- GeSSe (space group I2$_1$2$_1$2$_1$): GLLB-SC (remark: doubtful) hole effective mass (harmonic mean over directions) 0.639 m₀
- Mg5SeTe4 (space group I-4m2): MACE-MPA-0 (machine-learned potential) ΔH$_f$ -0.96 eV atom⁻¹
- Fe3Si (space group Fm-3m), -1.2% uniaxial strain along [110]: rMS-RPBEl DOS within ~0.2 eV of E$_F$ 0.731 states/eV per atom, avg. Fermi velocity v$_F$ 2.635 10⁵ m/s, spin polarisation in the vicinity of the Fermi level -8.05 %, largest on-site spin moment 2.563 Bohr magnetons, strain energy 1.600 meV per atom, stress along the uniaxial loading direction (positive for tension) -3.678 GPa; vs lab value: unstrained Fe3Si (DO3 ordered, Fm-3m): ordered moment = 1.35 μB (for Fe, polarized neutron diffraction)
- AgSnGaF$_6$ (space group P3), +3% biaxial strain in the (0001) plane, other dimensions held: HSE06 theoretical energy band gap 4.93 eV